Computed values

1. Sn2LaKO6 (space group Pmm2): PBE (remark: without LO-TO splitting) top zone-centre optical mode 699 1/cm
2. ordered Sn0.5GeSi1.5N4 (space group Pm), biaxially strained by +2.4% in the (001) plane: PBE average electron effective mass 0.35 m_e
3. layered perovskite VSr2O4, biaxially strained by -0.75% in the (110) plane: PBEsol magnetic moment per atom 0.12 μ_B/atom
4. Al2YLaO6 (space group R32): LAK average electron effective mass 1.16 m_e
5. Pb3Zr2O7 (space group I4/mmm): HSE06 calculated energy gap 3.05 eV
6. alpha-cristobalite GeO2 (space group P41212), +1.2% biaxial strain in the (001) plane: PBEsol (remark: without LO-TO splitting) top zone-centre optical mode 909 1/cm [expt.: unstrained GeO2 (rutile, P42/mnm): highest zone-centre phonon 870 cm⁻¹ (B2g Raman)]
7. Ge2Ga2Te5 (space group P-3m1), biaxially strained by -0.8% in the (0001) plane: PBEsol (remark: doubtful) density of states N(E) averaged over approximately E_F ± 0.2 eV 0.386 states/eV per atom
8. NbTiSr2O6 (space group P4/mmm), biaxially strained by +2.4% in the (100) plane: r2SCAN c lattice constant 4.085 Å, mass density 5.266 g cm⁻³, average nearest-neighbor distance ⟨d_NN⟩ 2.156 Å, shortest Ti–neighbor distance in the first coordination shell 1.989 Å, distance from titanium to the furthest atom in its first coordination sphere 2.043 Å, (100) out-of-plane strain -1.676 %
9. AlCuNb2 (space group Pmmm): PBEsol density of states N(E) averaged over approximately E_F ± 0.2 eV 0.666 states/eV per atom
10. NiPtGe (space group Pm), (010) biaxial strain, ε_∥ = +1.6%, ε_⊥ = 0: PBE average nearest-neighbor distance ⟨d_NN⟩ 2.420 Å, shortest Ge–neighbor distance in the first coordination shell 2.331 Å, distance from germanium to the furthest atom in its first coordination sphere 2.963 Å
11. 2H-tungsten(IV) telluride: LDA bulk modulus 54 GPa
12. Sn6C5 (space group C2/m): PBE+D3 formation energy 1.39 eV per atom
13. rutile tin(IV) oxide (space group P42/mnm), biaxially strained by -0.8% in the (001) plane: r2SCAN hole effective mass (harmonic mean over directions) 1.406 m_e, ΔE vs. the undeformed cell 1.590 meV per atom, mean in-plane stress (negative in compression) -2.659 GPa
14. ordered In0.75Al0.25P (space group Cm), uniaxial strain ∥ [001]: -2.4%: HSE06@PBE calculated energy gap 1.79 eV [expt.: In0.75Al0.25P (alloy, P63mc): band gap 2.05 eV (nanostructure, 300 K, cathodoluminescence)]
15. WTiO5 (space group Pm): PBE mean Ti-site bond distance (CN = 5) 1.952 Å
16. AlTaO4 (space group P-4m2), on the lattice of ScTaO4: HSE06 calculated direct gap E_g,dir 4.006 eV